Simulation summary

1T-vanadium diselenide, +1% uniaxial strain parallel to [0001]
functional: rVV10
lowest zone-center optical phonon frequency (negative if imaginary): 134.9 cm⁻¹

tetragonal AsGe2LaPt [I4mm]
functional: OFR2
computed E_g: 0.00 eV

orthorhombic CMoN3Zr3 [Amm2]
functional: DFT (r2SCAN)
enthalpy of formation: -1.36 eV atom⁻¹

cubic FeGaMn2 [F-43m], (001) in-plane biaxial strain of -2%
functional: hybrid DFT (HSE06)
computed E_g: 0.00 eV

tetragonal GaSb3Zr2 [P-4m2], shear strain of +3.6% between the [100] and [001] directions
functional: DFT (PBEsol)
remark: without LO-TO splitting
ω_max(Γ): 210 cm⁻¹

cubic aluminum phosphide, +3.6% uniaxial strain parallel to [111]
functional: DFT (r2SCAN)
static k value: 9.7
lab value: unstrained AlP (zincblende, F-43m): static permittivity 9.8 (298 K)

monoclinic Ba3P2Sb2SrZn2 [Pm]
functional: PET-OMat-S (machine-learned potential)
remark: without LO-TO splitting
ω_max(Γ): 335 cm⁻¹

VCr3Se3S3 [P1]
functional: hybrid DFT (HSE06)
remark: not the ground state
maximum atom-resolved spin moment: 3.145 Bohr magnetons

trigonal As2H2O6Ti [P-3]
functional: rVV10
bulk modulus: 38 GPa

SrPbCl4 [R-3m], 1 + 1 superlattice
functional: DFT (PBEsol)
cell volume per atom: 27.6 Å³/atom

hexagonal Cu2LuNi3 [P6/mmm]
functional: HISS+SOC
computed E_g: 0.00 eV

rhombohedral Au6Nb2Ta [R-3m]
functional: PET-MAD-S 1.6 (machine-learned potential)
cell volume per atom: 17.2 Å³/atom

chalcopyrite ZnGeAs2 [I-42d], -3% uniaxial strain along [100], other dimensions held
functional: DD-r2SCANH
computed E_g (direct): 1.061 eV
lab value: unstrained ZnGeAs2 (I-42d): band gap 1.15 eV

hexagonal AgAl2PdTi2 [P-6m2]
functional: hybrid DFT (HSE06)
remark: doubtful: it includes the strain energy of another functional's geometry
enthalpy of formation: -0.44 eV atom⁻¹

cubic Co4FeRu3 [Im-3m]
functional: DFT (r2SCAN)
density: 9.685 g/cm^3
mean nearest-neighbour (NN) spacing: 2.549 Å
a-axis length: 5.886 Å
mean distance between the ruthenium site and the 8 closest atoms: 2.549 Å

orthorhombic GeNi4Si3Sr2 [Amm2]
functional: r2SCAN+rVV10
electronic DOS in a window of about ±0.4 eV centered on the Fermi energy: 0.579 states/eV per atom
mixing enthalpy with respect to I4/mmm SrNi2Si2 and I4/mmm SrNi2Ge2: -1.589 meV atom⁻¹

trigonal O6PbSiTe [P312], cell parameters taken from PbGeTeO6
functional: DFT (PBEsol)
static k value: 20.9

trigonal CsF6HgK [P3m1]
functional: PET-MAD-S 1.6 (machine-learned potential)
remark: without LO-TO splitting
ω_max(Γ): 471 cm⁻¹

rhombohedral CCuNTe [R3m]
functional: DFT (r2SCAN)
hole effective mass (harmonic mean over directions): 0.348 m_0

trigonal AlSiTe3 [P-31m], cell parameters taken from InSiTe3
functional: hybrid DFT (HSE06)
computed E_g: 1.59 eV

monoclinic Hf2S2Se2Te2Zr [C2/m]
functional: HSE06+D3(BJ)
cell volume per atom: 24.8 Å³/atom

rhombohedral Si3Sn [R3m]
functional: DFT (r2SCAN)
enthalpy of formation: 0.14 eV atom⁻¹

monoclinic La3Rb3S3SeTe2 [Cm]
functional: DFT (PBEsol)
static k value: 13.0

ZrIr2Zn [P4/mmm]
functional: DFT (r2SCAN)
cell volume per atom: 15.5 Å³/atom

tetragonal Cs4I5Tl [I4]
functional: DFT (PBEsol)
remark: doubtful
hole effective mass (harmonic mean over directions): 2.216 m_0

rhombohedral CaLiPdZn [R3m]
functional: DFT (PBEsol)
enthalpy of formation: -0.41 eV atom⁻¹

monoclinic Cs2S3Si [C2/m]
functional: optB88-vdW
enthalpy of formation: -1.36 eV atom⁻¹

cubic CdCl6Rb2Sr [Fm-3m], cell parameters taken from Cs2SrCdCl6
functional: hybrid DFT (HSE06)
computed E_g (direct): 5.519 eV

tetragonal PdTa [P4/nmm], (001) in-plane biaxial strain of +3%
functional: HISS
cell volume per atom: 16.7 Å³/atom

monoclinic Fe2O7Sb2 [C2/m]
functional: CHGNet 0.3.0 (machine-learned potential)
remark: not the ground state; doubtful: it relaxed to a cell whose proportions differ from the given one's by over 8%; without LO-TO splitting
ω_max(Γ): 775 cm⁻¹

GeSi5 [I-4m2], -3% uniaxial strain along [110]
functional: DFT (r2SCAN)
cell volume per atom: 20.2 Å³/atom

zincblende lead telluride
functional: DFT-LDA
highest Γ-point phonon frequency of the simulation cell: 108.7 cm⁻¹